PbCu2O2 in C2/c
functional: DFT (r2SCAN)
formation energy: -0.79 eV/atom

Sc2Mn2Co3Ni in P-4m2
functional: DFT (r2SCAN)
lead of parallel spins with both orders on one structure: 69.5 meV per magnetic atom
change of the lead of parallel spins for each 1% more volume: -1.98 meV per magnetic atom
excess volume of parallel spins over the opposed order: -1.30 %
size of the moments with parallel spins over that in the opposed order: 1.02

Sc2TiO5 in Cc
functional: r2SCAN+rVV10
density: 3.94 g/cm³
energy above competing phases: 22 meV/atom
cohesive energy: 7.14 eV/atom

cubic perovskite BaZrO3
functional: hybrid DFT (HSE06)
calculated least direct gap: 4.97 eV
experiment: smallest direct gap 5.3 eV (cubic perovskite, Gamma-Gamma)

Sr4P3 in I-43d
functional: DFT (r2SCAN)
density: 3.71 g/cm³
energy above competing phases: 59 meV/atom
cohesive energy: 3.69 eV/atom
states at Fermi level: 0.94 per eV per atom

RbCaBi in P4/nmm
functional: r2SCAN+rVV10
shear modulus: 9.5 GPa
Young's modulus: 24.4 GPa

YMnCo4 in P63mc
functional: DFT (r2SCAN)
density: 7.52 g/cm³
cohesive energy: 4.49 eV/atom
states at Fermi level: 0.75 per eV per atom

V6As in Cmmm
functional: DFT (PBEsol)
formation energy: -0.15 eV/atom

GdPt2In in P63/mmc
functional: DFT (r2SCAN)
density: 13.42 g/cm³
energy above competing phases: -32 meV/atom
cohesive energy: 5.48 eV/atom
states at Fermi level: 0.48 per eV per atom

LuAlO3 in Pnma
functional: DD-r2SCANH with spin-orbit coupling
calculated band gap: 9.14 eV

K2NiF4-type Rb2MgF4 in I4/mmm
functional: r2SCAN+rVV10
formation energy: -3.42 eV/atom

Ti3Cr3SbAs2 in P-62m
functional: DFT (r2SCAN)
density: 6.47 g/cm³
energy above competing phases: 150 meV/atom
cohesive energy: 4.11 eV/atom
states at Fermi level: 0.49 per eV per atom

double perovskite La2CoPtO6
functional: r2SCAN+U
density: 8.25 g/cm³

monoclinic TiO in C2/m
functional: r2SCAN+U
volume: 11.1 Å³/atom
experiment: volume 10.80 Å³/atom (diffraction)

NaV2O3 in P1
functional: r2SCAN+U
magnetic moment: 0.00 μB/atom

arsenopyrite-type RuSbS
functional: DFT (PBE)
magnetic moment: 0.00 μB/atom